Calculated properties

Calculations on BaCu2Sb2 [P4/nmm] with AM05 yield a volume of 22.8 Å³/atom.

Calculations on orthorhombic InCuSSe [I212121] (-0.75% uniaxial deformation along [001]) with B3PW91 yield a theoretical smallest direct gap of 1.298 eV, an energy relative to the unstrained cell of 0.278 meV/atom and a uniaxial stress, positive in tension of -0.444 GPa. When unstrained InCuSSe (alloy, I-42d) is measured, the band gap is 1.2 eV.

Calculations on hcp Co [P63/mmc] (+2% uniaxial strain along [1-100]) with HSEsol (remark: doubtful: the cells may differ in a second way, such as a distortion that only some of them made, so their differences needn't come from the stated change) yield a magnetic moment of 2.03 μB/atom. Experimentally, unstrained Co (P63/mmc) has a saturation moment per atom of 1.72 μB (bulk).

With r2SCAN, we obtain for Ga4NP2As [I-42m] (+3.6% shear strain between [110] and [001]) an energy relative to the unstrained cell of 6.081 meV/atom and a shear stress of 2.986 GPa.

With HSEsol, we obtain for Cu2TlAlSe2S2 [P1] an energy of mixing from Cu2TlAlSe4 and Cu2TlAlS4 in the I-4 structure of 2.911 meV/atom.

With PBEsol, we obtain for monoclinic IrV [C2/m] a volume of 13.4 Å³/atom. As measured, IrV (P4/mmm) has a volume of 14.00 Å³/atom (diffraction).

With PBEsol, we obtain for hexagonal ZnTi6Te2 [P-62m] (remark: doubtful: the average over energy may be far from the value at the Fermi level itself, and can even change the other way) a density of states within about 0.2 eV of the Fermi level of 0.847 states/eV per atom.

With r2SCAN, we obtain for tetragonal Cu2YSi2 [I4/mmm] a volume of 15.6 Å³/atom.